Within GGA-PBEsol, La2TaNbO8 in C2 (-2.25% biaxial strain in the (100) plane, other dimensions held) is found to have a calculated lowest direct bandgap of 3.883 eV. Measurements on unstrained SrTiO3 (perovskite, I4/mcm) find a band gap of 3.26 eV (single crystal, 3 K, optical absorption). Within HSE06+D3(BJ)-ATM, tetragonal strontium titanium trioxide in I4/mcm (uniaxially strained by +2% along [001], zero transverse strain) is found to have a calculated lowest direct bandgap of 3.447 eV. Within B3LYP, Zr3Ge3N8 in C2 (+1% biaxial strain in the (100) plane, other dimensions held) is found to have a calculated lowest direct bandgap of 3.163 eV. Within GFN1-xTB (tight binding), HfTi$_3$O$_8$ in Cmmm (+0.5% (001) biaxial strain) is found to have a calculated lowest direct bandgap of 1.490 eV. Experimentally, MgGeN2 (Pna21) has a band gap of 4.28 eV (film, optical transmittance). magnesium germanium nitride in P3m1 (-0.5% (0001) biaxial strain) was studied in DFT-LDA, where its calculated lowest direct bandgap equals 0.422 eV. Within HSE03, YScAl$_2$N$_4$ in Pmmm is found to have a calculated lowest direct bandgap of 1.670 eV. InGa$_2$P$_2$As in Imm2 was studied in GW (G₀W₀@PBE), where its calculated lowest direct bandgap equals 1.486 eV. Bi$_2$ScAlO$_6$ in P4/mmm was studied in r²SCAN, where its calculated lowest direct bandgap equals 1.670 eV. Li$_2$AsPS$_6$ in Cm was studied in GW (G₀W₀@PBE), where its calculated lowest direct bandgap equals 3.196 eV. MoSSe in P6$_3$mc was studied in HSE06@PBE, where its calculated lowest direct bandgap equals 2.124 eV. Within GGA-PBEsol, Y$_8$O$_8$STe$_3$ in P4/mmm is found to have a calculated lowest direct bandgap of 1.549 eV. Within PBE0, Ge$_3$Si in P6$_3$mc is found to have a calculated lowest direct bandgap of 1.599 eV. Within DFT-LDA, cesium hexafluoroniobate(V) in R-3 (-0.5% axial strain in the [0001] direction) is found to have a calculated lowest direct bandgap of 5.621 eV. Within PBE+D3(BJ), GaAlAsSb in Pmm2 (+2% axial strain in the [100] direction) is found to have a calculated lowest direct bandgap of 0.183 eV. In$_2$GaAlO$_6$ in R3 was studied in GGA-PBEsol, where its calculated lowest direct bandgap equals 1.945 eV. Within PBE0, YSc$_4$N$_5$ in C2/m (-2% (001) biaxial strain) is found to have a calculated lowest direct bandgap of 2.394 eV.